Measurements on unstrained TiGe2 (Fddd) find a band gap of 0 eV (metallic, no gap). When TiSi2-type TiGe$_{2}$ (-1.5% uniaxial deformation along [001]) is calculated with WC, the theoretical band gap is 0.0 eV.
When Cs2YbCl4 (I4/mmm) (at 3 GPa) is calculated with SevenNet-0 (machine-learned potential), the lowest optical phonon at the zone centre (negative if imaginary) is 36.18 cm⁻¹.
When SnGeMoSiO$_{6}$ (No. 146) is calculated with rVV10 (remark: doubtful: the cell and its end members may not have kept one structure), the energy of mixing from Sn2MoSiO6 and Ge2MoSiO6 in the R3 structure is -3.049 meV/atom.
When Sr$_{2}$AuO$_{2}$Cl (No. 166) is calculated with r2SCANh, the theoretical smallest direct gap is 3.728 eV.
When CsTiO$_{6}$Br (No. 149) is calculated with DSH, the theoretical smallest direct gap is 4.664 eV.
When orthorhombic BaGeO$_{3}$ is calculated with DFT-PBEsol, the static dielectric constant is 12.
Experiment gives In2Si2O7 (C2/m) a highest zone-centre phonon of 1175 cm⁻¹ (infrared spectroscopy). When thortveitite-type In$_{2}$Si$_{2}$O$_{7}$ is calculated with DFT-r2SCAN (remark: without LO-TO splitting), the highest zone-center phonon is 1154 cm⁻¹.
We ran DFT-r2SCAN on Mn$_{6}$InGaC$_{2}$ (No. 225) (-2% uniaxial deformation along [001]) and found that its volume is 13 Å³ per atom.
When Ti3Pt3Sn2Si (P3m1) is calculated with SCAN+rVV10, the formation energy is -1.1 eV per atom.
When Cd$_{2}$Zn$_{5}$S$_{4}$Se$_{3}$ (No. 160) is calculated with DFT-PBEsol (remark: doubtful), the mean electronic relative permittivity is 6.831, the mean lattice thermal conductivity at 300 K is 4.658 W/(m K), the lattice thermal conductivity across the c axis at 300 K is 5.393 W/(m K), the lattice thermal conductivity along the c axis at 300 K is 3.188 W/(m K), the mean lattice thermal conductivity at 300 K with a single isotope of each element is 4.788 W/(m K) and the long-wavelength refractive index (mean over directions) is 2.614.
We ran CHGNet 0.3.0 (machine-learned potential) on anti-ThCr2Si2-type Gd$_{2}$BiO$_{2}$ (+2% isotropic strain within the (001) plane) and found that its volume is 21 Å³ per atom.
We ran DFT-r2SCAN on Al$_{2}$NP (No. 115) (-1.6% uniaxial deformation along [100]) (remark: doubtful: the average over energy may be far from the value at the Fermi level itself, and can even change the other way) and found that its density of states within about 0.2 eV of the Fermi level is 0.081 states/eV per atom.